Simulation summary

YHfBe2Si2 (P-3m1); r2SCAN; energy of formation: -0.69 eV/atom
MgBeI4 (I222); HSE06; theoretical band gap: 5.00 eV
Ti9O17 (P-1); r2SCAN (remark: the magnetic order is undecided); net moment: 0.04 μB/atom
CaMg3Se4 (P-3m1); HSE06; theoretical least direct gap: 3.39 eV; theoretical band gap with spin-orbit coupling: 2.97 eV
CdIn2GeP4 (Pmn2_1, no. 31); r2SCAN+rVV10; theoretical band gap: 1.29 eV
cubic boron monoarsenide; HSE06; volume: 13.6 Å³/atom; vs lab value: volume = 13.63 Å³/atom (diffraction)
(310) Ni2FeO4 surface (Fd-3m, no. 227); r2SCAN (remark: on (310), next to Ni and O); barrier to splitting adsorbed H2 in r2SCAN: 0.52 eV
dicalcium cuprate (Immm, no. 71); r2SCAN; energy of formation: -2.42 eV/atom
Ca5MgO6 (P-3m1, no. 164); r2SCAN; volume: 13.0 Å³/atom
(10-12) TiMoN2 surface (P6_3/mmc, no. 194); r2SCAN; surface energy: 1.15 J/m2
Cd2TaN3 (Cmc21); derived from HSE06, and from the study of doping limits (r2SCAN, against HSE06's band edges); span between the two doping limits: 1.69 eV
Gd2MgBe2Si2O10 (P2_1/c, no. 14); r2SCAN (remark: the magnetic order is undecided); net moment: 0.00 μB/atom